| formula | space group | case | method | remark | result | measured |
|---|---|---|---|---|---|---|
| yttrium niobate(001) surface | P2/c, no. 13 | 13.1 Å film | revPBE | doubtful: it includes the strain energy of another functional's geometry | E_surf 0.55 J/m2 | - |
| vanadium disilicide | Fddd, no. 70 | - | PET-OMAD-S (machine-learned potential) | - | volume per atom 12.5 Å³/atom | VSi2 (P6422): volume = 12.82 Å³/atom (diffraction) |
| Gd2O3 | Ia-3 | Y substituting for Gd (site 2 of 2), 1 in 16 | PBEsol | - | total spin magnetic moment of the cell 105 Bohr magnetons; largest local magnetic moment (spin contribution) 6.785 Bohr magnetons | - |
| RuCoNiAl6 | P3m1 | (11-20) surface, 6.0 Å film | PET-OMat-S (machine-learned potential) | - | E_surf 1.40 J/m2 | - |
| In4PAs3 | R3m | Se substituting for As (site 1 of 3), 1 in 12 | r2SCAN | doubtful | substitution energy 0.09 eV | - |
| PbO-type iron telluride | - | 2D sheet, 1 layer | LDA | - | electron work function 4.42 eV | FeTe (P4/nmm): work function = 4.43 eV (film, 10 layers, (001) face, UPS) |
| SnPt₂S₆ | - | As-on-S substitution (next to 1 Pt and 2 Sn) in a sheet, 1 in 18 | r2SCAN | doubtful | electron work function 6.03 eV | - |
| CoPtGeSi(001) surface | P2₁, no. 4 | 11.0 Å film | PBE | doubtful: it includes the strain energy of another functional's geometry | E_surf 0.99 J/m2 | - |
| GST124 | R3m, no. 160 | 2D sheet, 2 layers | LDA | - | cleavage energy 0.36 J/m2 | - |
| Zn₄S₃O | P4̄3m, no. 215 | - | LDA+U | doubtful: it includes the strain energy of another functional's geometry | mixing energy relative to ZnO and ZnS in the F4̄3m structure 72.74 meV/atom | - |
| Ga₆P₃SbAs₂ | Pm, no. 6 | - | PBEsol | - | formation enthalpy -0.30 eV/atom | - |
| MnP-type nickel monosilicide | Pnma, no. 62 | - | LDA | - | average DOS within approximately ±0.2 eV of the Fermi level 0.232 states/eV per atom | - |